1. Ta5Al2C3 (No. 166): r²SCAN DOS near E_F (about ±0.2 eV) 0.166 states/eV per atom
2. Ni3Cu3Sn2 (No. 38), biaxially strained by +2.4% in the (100) plane: LAK DOS near E_F (about ±0.2 eV) 0.556 states/eV per atom, E_strain 7.961 meV/atom, average in-plane stress (tensile positive) 4.111 GPa
3. SrHfZn2 (No. 123), uniaxially strained by +2% along [001]: PBEsol theoretical electronic band gap 0.00 eV
4. zirconium diselenide, 2D sheet: CHGNet 0.3.0 (machine-learned potential) (remark: without LO-TO splitting) top zone-centre optical mode 180 cm-1
5. InGaSeTe (No. 160): PET-OMAD-S+D3(BJ) (machine-learned potential) C44 15.77 GPa
6. sinoite (disilicon dinitride oxide), biaxially strained by -1.2% in the (010) plane: PET-OMAD-S+D3(BJ) (machine-learned potential) E_strain 3.026 meV/atom, average in-plane stress (tensile positive) -3.505 GPa
7. cadmium metasilicate (No. 148), at 2 GPa: MS2 theoretical smallest valence-to-conduction band gap at the same k-point 2.716 eV; vs measured: CdSiO3 (P21/c) at ambient pressure: band gap 5.1 eV (powder, 10 K, synchrotron UV-VUV luminescence excitation edge)
8. Ti4CrN3 (P63/mmc): PBEsol formation enthalpy -1.40 eV atom⁻¹